Calculated properties

Mo₃AsP₂ [R32, #155]; PBEsol; longitudinal sound velocity v_l (polycrystalline) 7.083 km/s; polycrystalline shear wave velocity 4.064 km/s; Debye temperature Θ_D from the average sound velocity 548.4 K
Pt₃Ta [Pm3̄m, #221]; SevenNet-l3i5 (machine-learned potential); longitudinal sound velocity v_l (polycrystalline) 4.208 km/s; polycrystalline shear wave velocity 1.697 km/s; Debye temperature Θ_D from the average sound velocity 226.9 K
CuV₅ [Cmmm, #65]; PBEsol; longitudinal sound velocity v_l (polycrystalline) 6.202 km/s; polycrystalline shear wave velocity 2.841 km/s; Debye temperature Θ_D from the average sound velocity 408.9 K
La2Zr2BiPb [Imma]; PBEsol; longitudinal sound velocity v_l (polycrystalline) 3.424 km/s; polycrystalline shear wave velocity 1.671 km/s; Debye temperature Θ_D from the average sound velocity 182.9 K
Al₄V₄Nb₃Ta [Pmm2, #25]; PBEsol; longitudinal sound velocity v_l (polycrystalline) 6.388 km/s; polycrystalline shear wave velocity 3.474 km/s; Debye temperature Θ_D from the average sound velocity 465.7 K
ZrHfLa₂N₂O₄ [C2, #5]; PBEsol; longitudinal sound velocity v_l (polycrystalline) 6.269 km/s; polycrystalline shear wave velocity 3.451 km/s; Debye temperature Θ_D from the average sound velocity 477.6 K
Ag₃TiSe₄ [P4̄3m, #215]; MACE-MPA-0 (machine-learned potential); longitudinal sound velocity v_l (polycrystalline) 2.349 km/s; polycrystalline shear wave velocity 1.286 km/s; Debye temperature Θ_D from the average sound velocity 135.9 K
Sr₂Si₂AsP₃ [C2, #5]; HISS; longitudinal sound velocity v_l (polycrystalline) 5.212 km/s; polycrystalline shear wave velocity 2.763 km/s; Debye temperature Θ_D from the average sound velocity 321.2 K
La3Zn3SiGe2 [R32]; PBEsol; longitudinal sound velocity v_l (polycrystalline) 4.933 km/s; polycrystalline shear wave velocity 3.021 km/s; Debye temperature Θ_D from the average sound velocity 353.4 K
HfZr2ScGa4Sb4 [Imm2]; PBEsol; longitudinal sound velocity v_l (polycrystalline) 4.295 km/s; polycrystalline shear wave velocity 2.288 km/s; Debye temperature Θ_D from the average sound velocity 275.5 K
Zr₂Lu₂Se₇ [Fd3̄m, #227]; PBEsol; longitudinal sound velocity v_l (polycrystalline) 3.789 km/s; polycrystalline shear wave velocity 1.581 km/s; Debye temperature Θ_D from the average sound velocity 180.3 K
Hg₄Mg₂SeS₅ [Cm, #8]; PBEsol; longitudinal sound velocity v_l (polycrystalline) 3.581 km/s; polycrystalline shear wave velocity 1.608 km/s; Debye temperature Θ_D from the average sound velocity 184.9 K
LuYB₂ [P1̄, #2]; PBEsol; longitudinal sound velocity v_l (polycrystalline) 4.595 km/s; polycrystalline shear wave velocity 2.806 km/s; Debye temperature Θ_D from the average sound velocity 359.5 K
NbHf₃Ta₄C₄ [P1, #1]; r2SCAN; longitudinal sound velocity v_l (polycrystalline) 5.210 km/s; polycrystalline shear wave velocity 2.876 km/s; Debye temperature Θ_D from the average sound velocity 389.8 K
PtNi₅Cr₂ [I4/mmm, #139]; PBEsol; longitudinal sound velocity v_l (polycrystalline) 6.007 km/s; polycrystalline shear wave velocity 3.324 km/s; Debye temperature Θ_D from the average sound velocity 489.9 K
Cu₂Pt₅Pd [I4/mmm, #139]; PBEsol; longitudinal sound velocity v_l (polycrystalline) 4.384 km/s; polycrystalline shear wave velocity 2.013 km/s; Debye temperature Θ_D from the average sound velocity 279.8 K
PdFe₄Ta [F4̄3m, #216]; MACE-MPA-0 (machine-learned potential); longitudinal sound velocity v_l (polycrystalline) 5.601 km/s; polycrystalline shear wave velocity 3.018 km/s; Debye temperature Θ_D from the average sound velocity 425.3 K
B₂NP [Pmn2₁, #31]; GFN1-xTB (tight binding); longitudinal sound velocity v_l (polycrystalline) 12.37 km/s; polycrystalline shear wave velocity 7.737 km/s; Debye temperature Θ_D from the average sound velocity 1228 K
Cu₅Au₂Ag [Cmmm, #65]; PBEsol; longitudinal sound velocity v_l (polycrystalline) 4.239 km/s; polycrystalline shear wave velocity 1.954 km/s; Debye temperature Θ_D from the average sound velocity 275.3 K
Cu₃K₂RbAsP [R3m, #160]; PBEsol; longitudinal sound velocity v_l (polycrystalline) 3.458 km/s; polycrystalline shear wave velocity 1.915 km/s; Debye temperature Θ_D from the average sound velocity 221.1 K
In4Ga2As3PSb2 [P1]; PET-OMAD-S (machine-learned potential); longitudinal sound velocity v_l (polycrystalline) 3.973 km/s; polycrystalline shear wave velocity 2.149 km/s; Debye temperature Θ_D from the average sound velocity 236.0 K
IrCo₃Ti₄La₂ [Amm2, #38]; PBEsol; longitudinal sound velocity v_l (polycrystalline) 4.548 km/s; polycrystalline shear wave velocity 1.964 km/s; Debye temperature Θ_D from the average sound velocity 253.4 K
Ba2Ca2GaSn [P-1]; PBEsol; longitudinal sound velocity v_l (polycrystalline) 3.000 km/s; polycrystalline shear wave velocity 1.705 km/s; Debye temperature Θ_D from the average sound velocity 171.6 K
AgSc₅S₈ [F4̄3m, #216]; PET-MAD-S 1.6 (machine-learned potential); longitudinal sound velocity v_l (polycrystalline) 5.672 km/s; polycrystalline shear wave velocity 2.638 km/s; Debye temperature Θ_D from the average sound velocity 315.2 K
ZnAuLaCa [F4̄3m, #216]; MACE-MPA-0 (machine-learned potential); longitudinal sound velocity v_l (polycrystalline) 3.271 km/s; polycrystalline shear wave velocity 1.734 km/s; Debye temperature Θ_D from the average sound velocity 195.5 K
Zn₂YSi₂ [C2/m, #12]; PBEsol; longitudinal sound velocity v_l (polycrystalline) 4.618 km/s; polycrystalline shear wave velocity 1.631 km/s; Debye temperature Θ_D from the average sound velocity 215.0 K
MoWTiTa [F4̄3m, #216]; PET-OMat-S (machine-learned potential); longitudinal sound velocity v_l (polycrystalline) 4.309 km/s; polycrystalline shear wave velocity 1.531 km/s; Debye temperature Θ_D from the average sound velocity 203.6 K
IrHf₂Mg [Fm3̄m, #225]; PET-OMAD-S (machine-learned potential); longitudinal sound velocity v_l (polycrystalline) 3.759 km/s; polycrystalline shear wave velocity 1.519 km/s; Debye temperature Θ_D from the average sound velocity 194.9 K
CrFe4Cu [F-43m]; PET-OMat-S (machine-learned potential); longitudinal sound velocity v_l (polycrystalline) 5.595 km/s; polycrystalline shear wave velocity 3.296 km/s; Debye temperature Θ_D from the average sound velocity 474.1 K
Si [Ia-3], at 4 GPa; r2SCAN; longitudinal sound velocity v_l (polycrystalline) 9.030 km/s; polycrystalline shear wave velocity 5.482 km/s; Debye temperature Θ_D from the average sound velocity 693.0 K [experiment: Si (Fd-3m) at ambient pressure: transverse speed of sound = 5420 m/s, or 5.42 km/s (average value); Si (Ia-3) at ambient pressure: Debye temperature = 517 K (polycrystal, calorimetric, low-temperature heat capacity); Si (diamond structure, Fd-3m) at ambient pressure: longitudinal speed of sound = 8433 m/s, or 8.433 km/s]
Ni₂PdCo [R3m, #160]; PBEsol; longitudinal sound velocity v_l (polycrystalline) 5.803 km/s; polycrystalline shear wave velocity 2.990 km/s; Debye temperature Θ_D from the average sound velocity 439.8 K
LiNaS [F4̄3m, #216]; PET-MAD-S 1.6+D3(BJ) (machine-learned potential); longitudinal sound velocity v_l (polycrystalline) 5.697 km/s; polycrystalline shear wave velocity 3.014 km/s; Debye temperature Θ_D from the average sound velocity 375.8 K